DFT results

Neutral helium at an interstitial site in LuCaNaH6 [P-6, #174] (27-atom simulation cell) was studied in hybrid DFT (HSE06), where its maximum host-atom displacement equals 0.388 Å.
Within DFT (r2SCAN), N substituting for S in RbTlS [P3m1] (1 in 9) (remark: doubtful) is found to have a max. atomic spin moment ms of 0.793 Bohr magnetons.
Within vdW-DF3-opt2, the SnAg3La4 (100) surface [I4/mmm, #139] (13.5 Å thick) is found to have a density of states within about 0.2 eV of the Fermi energy of 1.189 states/eV per atom.
Al2BP3 [Imm2] was studied in DFT (LDA), where its cell volume per atom equals 17.0 A^3/atom.
Sn2TaZrSe8 [P2/m, #10] was studied in HSE06+D3(BJ), where its calculated band gap equals 0.00 eV.
Within TASK, Nb5C2 [C2/c] is found to have a density of states within about 0.4 eV of the Fermi energy of 0.542 states/eV per atom.
Phosphorus substituting for nitrogen (next to 6 Ta) in MoTa3N2 [P3m1, #156] (1 in every 8 substituted) was studied in DFT (r2SCAN) (remark: doubtful: the cell may not be fully relaxed), where its lattice parameter a equals 3.127 Å, its unit-cell parameter c equals 9.625 Å and its relative variation of the volume per atom equals 3.789 %.
Within PBEsol+D3, a neutral Al-on-As antisite (site 6 of 8) in Ga5Al3As8 [R3m] (48-atom cell) is found to have a calculated HOMO-LUMO energy gap ΔEHL of 0.000 eV.
Within r²SCAN+rVV10, a 2D form of V2ZrHf2Se10 [C2/m, #12] (thickness of 2 layers) is found to have a magnetization M of 0.16 μB per atom.
AuPtRh2Mg4 [R-3m, #166] was studied in DFT-PBEsol, where its ΔEf equals -0.59 eV per atom.
Ru2SnPbO6 [R3, #146] was studied in DFT (r2SCAN), where its density of states within about 0.4 eV of the Fermi energy equals 0.423 states/eV per atom, its electron spin polarization in an energy window around EF equals -74.15 % and its max. atomic spin moment ms equals 0.728 Bohr magnetons.
A neutral Ge-on-Si antisite in SnGeSi2O8 [P-4] (24-atom cell, from the pure elements) was studied in DFT-PBEsol, where its defect formation energy equals 3.55 eV.
Zinc substituting for calcium in Ca3LiSbO6 [R-3c, #167] (1 in every 12 substituted) was studied in DFT-PBEsol, where its substitutional energy equals 4.17 eV.
the Ag (311) surface [Fm-3m, #225] (12.2 Å thick) was studied in DFT (r2SCAN), where its density of states within about 0.2 eV of the Fermi energy equals 0.255 states/eV per atom.
the LaOH (11-20) surface [R-3m, #166] (4.0 Å thick) was studied in hybrid DFT (HSE06), where its calculated band gap equals 4.24 eV.
Within hybrid DFT (HSE06), the (10-11) surface of SrO [P63/mmc] (14.9 Å film) is found to have a surface energy per unit area of 0.98 J/m2.
Within DFT-PBEsol, Co substituting for Cr in a sheet of CrPS3Te (1 in 6) is found to have a VBM depth below vacuum of 5.52 eV.
Within DFT-PBEsol, the (110) surface of TmHg [Pm-3m] (7.8 Å film) is found to have a density of states within about 0.2 eV of the Fermi energy of 4.803 states/eV per atom, an electron spin polarization in an energy window around EF of -85.39 % and a max. atomic spin moment ms of 1.268 Bohr magnetons.
Within DFT-PBEsol, Mg4YPt2 [P42/mnm] is found to have a cell volume per atom of 19.8 A^3/atom.
Within DFT (r2SCAN), MnScCsBr6 [P312, #149] is found to have a max. atomic spin moment ms of 4.610 Bohr magnetons.
Chlorine substituting for selenium (site 2 of 2) in Se2S [P2_1, #4] (1 in every 24 substituted) was studied in r²SCAN+D3(BJ), where its substitutional energy equals 0.58 eV.
Within DFT (r2SCAN), a neutral zirconium-site vacancy in Bi2NiZr3Hf3 [P31m, #157] (27-atom simulation cell) is found to have a density of states within about 0.4 eV of the Fermi energy of 0.787 states/eV per atom.
Experiment gives undoped WBa2O5 (Pnma) a band gap of 3.9 eV (powder, UV-vis diffuse reflectance). Within hybrid DFT (HSE06), rubidium substituting for barium (site 1 of 2) in WBa2O5 [Pnma, #62] (1 in every 8 substituted) is found to have a calculated widest DOS gap near the Fermi level EF of 3.237 eV, a calculated HOMO-LUMO energy gap ΔEHL of 0.464 eV, a total spin magnetic moment of the cell of 1 Bohr magnetons and a max. atomic spin moment ms of 0.283 Bohr magnetons.
Within r²SCAN+rVV10, NiRh4 [I4/mmm, #139] is found to have a calculated band gap of 0.00 eV.
PtHgCl6 [C2/m, #12] was studied in SCAN+rVV10, where its cell volume per atom equals 24.2 A^3/atom.
Mo13W2 [P-1, #2] was studied in DFT-PBEsol, where its bulk modulus K equals 286 GPa.
Cr substituting for Zn in Cu2ZnSnS4 [I-42m] (1 in 5) was studied in mBEEF (remark: doubtful: it includes the strain energy of another functional's geometry), where its substitutional energy equals 0.58 eV.
the CoZr3Ge2 (001) surface [Pnma, #62] (10.4 Å thick) was studied in r²SCAN+rVV10, where its density of states within about 0.2 eV of the Fermi energy equals 0.748 states/eV per atom.
Zn2HgCdTe4 [Pm, #6] was studied in DFT-PBEsol, where its avg. distance from Te to its 4 NNs equals 2.726 Å.
Ag substituting for Bi in Bi2Si3O9 [P63/m] (1 in 4) was studied in DFT (r2SCAN), where its total spin magnetic moment of the cell equals 2 Bohr magnetons and its max. atomic spin moment ms equals 0.680 Bohr magnetons.
Rh2Zr [Pnma, #62] was studied in hybrid DFT (HSE06), where its calculated band gap equals 0.00 eV.
Al2NiO4 spinel was studied in DFT (r2SCAN), where its electron spin polarization in an energy window around EF equals -100 % and its max. atomic spin moment ms equals 1.625 Bohr magnetons.